Simulation summary

Experiment gives LaSn3 (Pm-3m) a volume of 27.17 Å³/atom (diffraction). With PBE, we obtain for L12 LaSn3 (Pm-3m) a volume per atom of 28.0 Å3/atom.
With r2SCAN+rVV10, we obtain for CsPt4P3 (P4/mmm) a volume per atom of 20.1 Å3/atom.
With r²SCAN, we obtain for CoGa3 (Cmcm, orthorhombic) a net magnetic moment μ of 0.00 μB per atom.
With r2SCAN+D4, we obtain for ThNCl (P4/nmm) a formation energy from the elements of -2.51 eV per atom.
Measurements on MgCl2 (R-3m) find a density of 2320 kg/m³ (hexagonal, 298 K) and a cohesive energy of 3.54 eV per atom (heats of formation). With r2SCAN+rVV10, we obtain for CdCl2-type magnesium dichloride a D_calc of 2.38 g/cm³, a formation energy with respect to competing phases of -1063 meV atom⁻¹ and a cohesive energy (E_coh) of 3.71 eV per atom.
With r²SCAN, we obtain for Rb2SnGeO3 (P213, cubic) a formation energy from the elements of -1.57 eV per atom.
With HSE06 defect energies in mass action, we obtain for GaSe, doped with 10^17.1 cm⁻³ Cd, grown at 700 °C with anion share 1 (remark: in holes, at the solubility limit) a base-10 logarithm of the doping limit per cm³ of 15.49.
With r²SCAN, we obtain for CeFe2Si2 (I4/mmm, tetragonal) (no spin) a volume per atom of 15.1 Å3/atom.